sodium metasilicate (#36); rev-vdW-DF2; a-axis lattice constant 10.574 Å; cell parameter along the b axis 6.100 Å; unit-cell parameter c 4.831 Å; vs observed: a = 10.43, b = 6.02, c = 4.81 Å (diffraction, on the paper's own axes)
KF (Fm-3m); DFT (PBEsol); longitudinal sound velocity 4.71 km s⁻¹; shear sound velocity 2.65 km s⁻¹; Debye temperature (Θ_D) 327 K; vs observed: longitudinal speed of sound 4.618 km/s (rock salt, 295 K, Hill average of single-crystal constants, ultrasonic pulse), transverse speed of sound 2.571 km/s (rock salt, 295 K, Hill average of single-crystal constants, ultrasonic pulse), Debye temperature 340 K (calorimetric)
europium phosphate (#14); HSEsol; calculated band gap 3.09 eV
antiperovskite tetrairon nitride; r²SCAN+D4; net spin moment 2.17 μB/atom; vs observed: saturation moment per atom 1.8 μB (approximate, magnetometer)
HoRh2 (#227); vdW-DF2; enthalpy of formation -0.79 eV atom⁻¹
boron carbide (#8); optB88-vdW; a-axis lattice constant 8.775 Å; cell parameter along the b axis 5.610 Å; unit-cell parameter c 5.059 Å; β 118.83 deg
Cr3Si-type triniobium aluminide; MS2; longitudinal sound velocity 5.41 km s⁻¹; shear sound velocity 2.13 km s⁻¹; Debye temperature (Θ_D) 262 K; vs observed: longitudinal speed of sound 5.76 km/s (polycrystal, 300 K), Debye temperature 290 K
TlAgTe2 (#119); LAK; average volume per atom 32.9 Å3/atom; vs observed: volume 29.23 Å³/atom (diffraction)